Calculated properties

- bcc Ta, ε_biax = +3% in the (001) plane: optB88-vdW resistivity–mean free path product in the basal plane 4.564 10⁻¹⁶ Ω m², ρλ along the c-axis 3.846 10⁻¹⁶ Ω m², ⟨σ_∥⟩ (tension positive) 5.110 GPa
- Ga2AlN3 [P3m1]: PBEsol E_f -0.89 eV atom⁻¹
- trigonal IrRhAl₂ [#156]: r2SCAN volume 14.4 Å³ per atom
- TiNbC2 [I41/amd]: PBEsol ρ 6.528 g cm⁻³, ⟨d_NN⟩ 2.167 Å, a-axis length 4.375 Å, unit cell dimension c 8.758 Å, avg. NN distance at the Nb site (6 neighbors) 2.198 Å
- ZB GaAs: GFN1-xTB (tight binding) volume 24.1 Å³ per atom [measured: volume = 22.59 Å³/atom (diffraction)]
- antifluorite K₂Te, ε_biax = -1% in the (001) plane: PBEsol volume 43.4 Å³ per atom [measured: unstrained K2Te (Fm-3m): volume = 46.50 Å³/atom (diffraction)]
- tetragonal MgGa₂GeN₄ [#82]: vdW-DF-cx E_f -0.77 eV atom⁻¹
- w-AlN, ε_biax = -1% in the (0001) plane: PET-OMat-S+D3(BJ) (machine-learned potential) strain-induced change in total energy 3.140 meV per atom, ⟨σ_∥⟩ (tension positive) -4.952 GPa
- Li2SiN2 [I4/mmm], on the lattice of Li2CN2: PBEsol conduction-band effective mass 0.29 m_0
- cubic AlPb₃ [#221]: PBEsol ρ 9.763 g cm⁻³, ⟨d_NN⟩ 3.391 Å, a-axis length 4.796 Å, avg. distance from Pb to its 12 NNs 3.391 Å, avg. distance from Al to its 12 NNs 3.391 Å
- 3C-SiC, uniaxial strain ε = +1.2% along [110]: PBE volume 10.5 Å³ per atom [measured: unstrained SiC (F-43m): volume = 10.35 Å³/atom (diffraction)]
- rocksalt BaS: MACE-MPA-0 (machine-learned potential) volume 33.8 Å³ per atom [measured: volume = 32.58 Å³/atom (diffraction)]
- γ-MoC: PBEsol bulk modulus B_0 373 GPa
- tetragonal NbIr₂Al [#123]: PBEsol ρ 14.47 g cm⁻³, ⟨d_NN⟩ 2.634 Å, a-axis length 2.878 Å, unit cell dimension c 6.989 Å, avg. NN distance at the Ir site (14 neighbors) 2.856 Å
- rhombohedral InBNSb [#160]: PBEsol volume 17.1 Å³ per atom
- rocksalt HfN: PBEsol (remark: doubtful) bulk resistivity at room temperature 11.2 μΩ cm [measured: resistivity = 33 μΩ cm (295 K, handbook value)]